Computed values

formula  symmetry  case  method  remark  result  lab value
LiNi2Si  Fm-3m  -  PET-OMat-S (machine-learned potential)  -  lowest optical phonon at the zone centre (negative if imaginary) 199.0 cm⁻¹  -
NaCl-type thallous bromide  -  -  HSE06  -  calculated smallest direct gap 2.994 eV  TlBr (Pm-3m): smallest direct gap = 3.05 eV (optical)
SrO4Br2  Ccce, no. 68  -  BLYP+D3(BJ)  -  energy of formation -1.05 eV per atom  -
PdPtAgGa  I4/mmm, no. 139  under biaxial strain of +2% in the (001) plane  r²SCAN  without LO-TO splitting  top optical phonon 217 cm⁻¹  -
PtPd2  P-3m1, no. 164  under biaxial strain of +3% in the (0001) plane  PBEsol  -  lowest optical phonon at the zone centre (negative if imaginary) 90.99 cm⁻¹  -
ordered SbSeI0.5Cl0.5  C2/m, no. 12  -  r2SCAN+D3(BJ)  -  calculated band gap 0.85 eV  -
LaY3P4  Pm-3m, no. 221  -  r²SCAN  -  density 4.537 g/cm³; mean distance to the nearest neighbour 2.893 Å; lattice constant a 5.787 Å; mean distance from La to its 6 nearest neighbours 2.893 Å; mean distance from Y to its 6 nearest neighbours 2.893 Å  -
Ag3Co4Si4  I-43m  -  MS-B86bl  -  volume 14.4 Å³ per atom  -
Ti8PbGe3  Imm2, no. 44  -  HSE06  -  calculated band gap 0.00 eV  -
zinc-blende magnesium telluride  -  -  r²SCAN  -  mean lattice thermal conductivity at 300 K 18.48 W/(m K); mean lattice thermal conductivity at 300 K with a single isotope of each element 19.61 W/(m K)  -
ordered Ba0.5Sr0.5Au2  Immm, no. 71  -  HSE06  without LO-TO splitting  top optical phonon 116 cm⁻¹  -
ordered MnIn0.5Al0.5  P4/mmm, no. 123  in the Mn2InGa lattice  r²SCAN  -  density of states within about 0.2 eV of the Fermi level 0.692 states/eV per atom; mean Fermi velocity 3.983 10⁵ m/s; spin polarisation near the Fermi level -57.44 %; largest spin moment on one atom 3.655 μB  -
CsLiMgO2  C2/m, no. 12  -  PBEsol  without LO-TO splitting  top optical phonon 578 cm⁻¹  -
Ta4Cr3  P6/mmm  +3.6% uniaxial strain along [0001]  PET-OMat-S (machine-learned potential)  -  volume 15.8 Å³ per atom  -
Ba2SrO3  Immm  -  mBJ  doubtful  hole mass (harmonic mean over directions) 1.103 m_e  -
rhombohedral barium titanium oxide  -  +1% [11-20] uniaxial strain  LDA  -  energy relative to the unstrained cell 0.835 meV/atom; uniaxial stress, positive in tension 2.172 GPa  -